Computed values

Formula  Symmetry  System  Theory  Remark  Electron affinity (EA) [eV]  measured
TiRhAs  -  (110) surface slab, about 8 Å thick (on the ordered crystal's own axes)  LDA  -  4.36  -
(100)-oriented Cs2RbI3 surface  Immm, #71  5.3 Å film  HSE12s  -  1.46  -
(100)-oriented MgGa2SiN4 surface  I-42m, #121  9.1 Å film  HSE06  -  5.60  -
UBi2O6  P-3m1  (11-20) surface, 7.8 Å film  PBEsol  -  3.85  -
manganese pyroarsenate (Mn2As2O7)  C2/m, #12  (110) face, 5.2 Å film  HSE12  not the ground state  3.67  -
(11-20)-oriented InAl4N2P3 surface  R3m, #160  7.3 Å film  r2SCAN  -  4.08  -
(11-20)-oriented La2LuScO6 surface  P-6m2, #187  3.8 Å film  r2SCAN  -  1.69  -
(010)-oriented Cs2CaCd2S4 surface  C2/m, #12  4.2 Å film  HSE12  -  2.14  -
(110)-oriented zinc-blende indium phosphide surface  -  18.7 Å film  mBEEF  -  4.19  electron affinity = 4.4 eV ((110) face, derived from the photoelectric threshold)
(110)-oriented GaAlNP surface  Pmc21, #26  6.1 Å film  HISS  -  2.81  -
(110)-oriented Al2AsBi surface  I-42d, #122  10.6 Å film  PBEsol  -  4.44  -
(010)-oriented Rb2NaMnO4 surface  P21/m, #11  8.9 Å film  HSE06  -  2.15  -
Mg2SeI2  R-3m, #166  two-dimensional structure, 1 layer  HSE06+D3  -  3.24  -
(100)-oriented perovskite LuGaO3 surface  -  11.0 Å film  PBEsol  -  3.71  -
(010)-oriented La3NPBi surface  P21/m, #11  8.6 Å film  r2SCAN  -  2.23  -
(010)-oriented In3Se2S2 surface  C2/m, #12  7.7 Å film  TASK  -  3.39  -
(100)-oriented BaYNO surface  Pca21, #29  10.7 Å film  PBEsol  -  1.47  -
(11-20)-oriented LaAlWO6 surface  P312, #149  7.6 Å film  r2SCAN  -  3.74  -
Mg2MnI6  P-31m  sheet, 1 layer  rVV10  -  4.20  -
KLiCu2Cl4  I222  (001) surface, 12.0 Å film  HSE06  -  2.43  -
(11-20)-oriented WC-type ZrSe surface  -  15.9 Å film  MS-PBEl  -  3.13  -
MgCd2S3  -  (10-10) film, about 10 Å thick ({211} on the underlying cubic axes), with Zn for the outermost Cd  r2SCAN  -  4.45  -
LaBrI2  Cmcm, #63  two-dimensional structure, 1 layer  r2SCAN+D3(BJ)  -  3.67  -
(110)-oriented CaCuAs surface  I41md, #109  4.3 Å film  r2SCAN+D3(BJ)-ATM+SOC  -  3.69  -